compound  symmetry  case  functional  remark  atomic volume [Å^3/atom]  expt.
trigonal HfSi5C4Ge2  P3m1  -  HSE12s  -  14  -
tetragonal NaMgAsO4  I-4  under 20 GPa  optB88-vdW  -  11  -
tetragonal CoPt8  I4/mmm  under 5 GPa  MEAM (force field)  -  14  -
orthorhombic Fe4Co2Al3Si3  Imm2  -  DFT (r2SCAN)  -  11  -
Na2AgCl3  Immm  -  PET-OMat-S+D3(BJ) (machine-learned potential)  -  21  -
InAl2P2As  P3m1  -  GFN1-xTB (tight binding)  -  23  -
monoclinic MgAu2F8  C2/m  -  r2SCAN+D3(BJ)  -  14  MgAu2F8 (P21/c): volume 14.02 Å³/atom (diffraction)
orthorhombic Y4Se3S3  Pmc21  -  DFT-PBEsol  -  22  -
monoclinic YGaCu2Te4  P2/m  -  DFT (r2SCAN)  -  27  -
monoclinic Sr6AsN  C2/m  uniaxial strain ∥ [100]: -3%  DFT (LDA)  -  35  -
tetragonal SrRhAl4Si2  P4/mmm  -  hybrid DFT (HSE06)  -  18  -
orthorhombic tungsten monoboride  -  uniaxial strain ∥ [001]: -0.5%  DFT-PBEsol  -  10  unstrained WB (I41/amd): volume 10.27 Å³/atom (diffraction)
trigonal InGa5As6  P31m  uniaxial strain ∥ [11-20]: -1.5%  GFN1-xTB (tight binding)  -  24  -
AgTaNb2W4  C2/m  -  DFT-PBEsol  -  16  -
orthorhombic Ta4Au  Fmmm  -2% equibiaxial strain in (010)  EAM (force field)  doubtful: it relaxed to a cell whose proportions differ from the given one's by over 8%  18  -
orthorhombic dimanganese nitride  Pnnm  -  hybrid DFT (HSE06)  doubtful: it relaxed to a cell whose proportions differ from the given one's by over 8%  14  -
monoclinic Cu3AsS2Se2  C2  -  r2SCAN+D3(BJ)-ATM  -  19  -
ZrCuAl2  P4/mmm  -  PET-MAD-S 1.6 (machine-learned potential)  -  16  -
In4AlPAs4  Imm2  at 3 GPa  DFT (r2SCAN)  -  26  -
LaFe2Si  C2/m  -  r2SCAN+rVV10  -  19  -
tetragonal FeCuN  P4/nmm  under 4 GPa  hybrid DFT (HSE06)  -  11  -
tetragonal Sc5Co4Cu  P4/mmm  -  DFT-PBEsol  -  15  -
WMo2Ni  I4/mmm  -  DFT-PBEsol  -  14  -
trigonal B2Ga4As3Sb3  P3m1  -  PET-OMat-S+D3(BJ) (machine-learned potential)  -  22  -